DFT results

According to GGA-PBEsol, Na2RbPS4 (I-42m) has a volume of 25.4 Å³/atom.
According to optB88-vdW, Ta3Si2 (P4/mbm) has a volume of 15.9 Å³/atom.
At the GGA-PBEsol level, CaSrSeTe (R3m) shows a volume of 30.5 Å³/atom.
At the HSE12s+SOC level, W2MoSiC4 (P3m1) shows a volume of 11.9 Å³/atom.
According to LDA, BaAgAuF6 (C2) has a volume of 15.8 Å³/atom.
At the GGA-PBEsol level, NbCuZn2 (Cmmm) shows a volume of 13.9 Å³/atom.
According to vdW-DF-C09, Mg2Pb2SnS5 (R3m) has a volume of 22.6 Å³/atom.
At the HSE12s level, Au2ZnGa2 (P-3m1) shows a volume of 18.0 Å³/atom.
At the MS-B86bl level, AlBNSb (Pmm2) shows a volume of 14.7 Å³/atom.
According to HSE, Y3AgAl3Ge2 (P-62m) has a volume of 20.4 Å³/atom.
Experiment gives unstrained BaSb2O6 (P-31m) a volume of 15.59 Å³/atom (294 K, diffraction). According to GGA-PBEsol, BaSb2O6 (P4/mmm) (-2% biaxial strain in the (001) plane) has a volume of 13.7 Å³/atom.
When unstrained In2O3 (Ia-3) is measured, the volume is 12.94 Å³/atom (diffraction). At the PET-MAD-S 1.6+D3(BJ) (machine-learned potential) level, bixbyite In2O3 (Ia-3) (+3% biaxial strain in the (111) plane) shows a volume of 13.4 Å³/atom.
According to GGA-PBEsol, K2Na2OSe (P4mm) has a volume of 22.2 Å³/atom.
According to GGA-PBEsol, MgHg3SeTe3 (R3m) (biaxially strained by +1.6% in the (0001) plane) has a volume of 33.4 Å³/atom.
According to HSE12, AgSn2 (I4/mcm) has a volume of 23.8 Å³/atom.
According to PET-MAD-S 1.6 (machine-learned potential), Sc2Se (P6_3/mmc) has a volume of 22.8 Å³/atom.
According to r²SCAN, Hf3ZrRu4Sb4 (P-43m) has a volume of 20.8 Å³/atom.
According to PBEsol0+SOC, MgCd4O5 (I-4) has a volume of 14.8 Å³/atom.
According to PET-OMat-S (machine-learned potential), CaSn2Te3 (P-3m1) has a volume of 33.2 Å³/atom.
At the HSE level, BaMoSbO6 (P312) shows a volume of 15.6 Å³/atom.
According to PET-OMAD-S (machine-learned potential), BaNa2SnS2Se2 (C2) has a volume of 27.7 Å³/atom.
According to r²SCAN, La5YAu4Hg2 (I4mm) has a volume of 27.1 Å³/atom.
According to HSE, TiRh2Sn (Fmmm) has a volume of 15.3 Å³/atom.
At the PET-MAD-S 1.6 (machine-learned potential) level, Pb2ZnSnS4 (Pmm2) shows a volume of 24.2 Å³/atom.